Simulation summary

* Sn<sub>3</sub>Hf<sub>2</sub>S<sub>6</sub>Se<sub>4</sub> (P3m1), pressurized to 3 GPa: HSE06+D3 electron band mass 0.49 m₀
* Zn<sub>3</sub>Pb<sub>3</sub>S<sub>2</sub>Se<sub>4</sub> (Cm), with the lattice vectors of Cd<sub>3</sub>Zn<sub>3</sub>S<sub>2</sub>Se<sub>4</sub>: DFT-HSE06 average nearest-neighbour interatomic distance 2.506 Å, average distance from the Pb site to its 4 nearest neighbors 2.886 Å
* ScYCs<sub>2</sub>Se<sub>4</sub> (P-3m1): DFT-PBEsol cell volume per atom 29.7 Å³/atom
* ZnMg<sub>2</sub>PbTe<sub>4</sub> (Pmm2): DFT-HSE06 computed minimum direct band gap 2.376 eV
* MoW<sub>2</sub>S<sub>2</sub>Se<sub>2</sub>Te<sub>2</sub> (P3m1), -1.5% equibiaxial strain in (0001): r²SCAN+D3(BJ) cell volume per atom 21.2 Å³/atom
* Sr3In3Ge2NbO14 (P321): MACE-MPA-0 (machine-learned potential) c<sub>11</sub> 90.66 GPa, c<sub>12</sub> 85.71 GPa, c<sub>13</sub> 54.14 GPa, c<sub>33</sub> 161.5 GPa, c<sub>44</sub> -1.10 GPa
* Ge<sub>4</sub>SnSe<sub>2</sub>Te<sub>3</sub> (R-3m): DFT-r2SCAN (remark: doubtful: the gap is so narrow that the bands may be inverted) electron band mass 0.10 m₀
* tetragonal tungsten monoboride, -0.5% equibiaxial strain in (110): PET-OMat-S (machine-learned potential) cell volume per atom 10.4 Å³/atom [experiment: unstrained WB (I41/amd): volume = 10.27 Å³/atom (diffraction)]
* TlPtMnTi (F-43m): DFT-PBEsol (remark: doubtful) formation energy -0.08 eV/atom
* InGeTe<sub>3</sub> (R-3), -1.5% equibiaxial strain in (0001): PBEsol0 computed bandgap 1.79 eV
* C<sub>2</sub>N<sub>4</sub>O<sub>4</sub>S<sub>3</sub> (C2/c): HSE06+D3(BJ) electron band mass 2.98 m₀
* W<sub>10</sub>O<sub>29</sub> (P2/m): PET-OMat-S (machine-learned potential) cell volume per atom 14.4 Å³/atom [experiment: volume = 13.67 Å³/atom (diffraction)]
* Ge<sub>3</sub>Si<sub>3</sub>C<sub>2</sub> (Pm): DFT-HSE06 computed bandgap 0.00 eV
* NbW2Mo3Co7 (R3m): DFT-PBEsol cell volume per atom 12.5 Å³/atom
* In2AlN2Sb (P-3m1): PET-OMat-S (machine-learned potential) formation energy -0.06 eV/atom
* CdLiSeH (R-3m): DFT-PBEsol electron band mass 0.19 m₀